With MACE-MPA-0 (machine-learned potential), we obtain for ordered Hg₀.₅Zn₀.₅S (space group P3m1, No. 156) (under 3 GPa) (remark: without LO-TO splitting) a top optical phonon of 325 cm⁻¹. With PBE, we obtain for Nd2Fe4Co13 (space group R3m) a lattice constant a of 8.404 Å and a lattice constant c of 12.28 Å. Calculations on Li6VMn2F18 (space group P321) with PBE+U yield a volume of 11.0 Å³ per atom. Calculations on NbZr₃O₈ (space group I4/mmm, No. 139) (under 6 GPa) with r2SCAN yield a change in volume of -2.157 %. With GW (G0W0@PBE), we obtain for BC₂N (space group P222₁, No. 17) (uniaxial [001] strain of +2%, laterally clamped) a calculated band gap of 3.67 eV. Experiment gives unstrained BC2N (phase not stated) a band gap of 2.1 eV (indirect, high-resolution EELS). Calculations on SnSi₂Ge₃ (space group P3m1, No. 156) (under 1 GPa) with PBEsol yield a change in volume of -1.407 %. With PBE+D3(BJ), we obtain for ordered CdS₀.₅Se₀.₅ (space group R3m, No. 160) a volume of 26.9 Å³ per atom. With LDA, we obtain for W3MoS8 (space group P-6m2) (+0.5% uniaxial strain along [1-100]) a calculated band gap of 0.74 eV. Experimentally, Mo0.25W0.75S2 (alloy, P63/mmc) has an optical gap of 1.9 eV (1 layer, reflectance contrast at room temperature).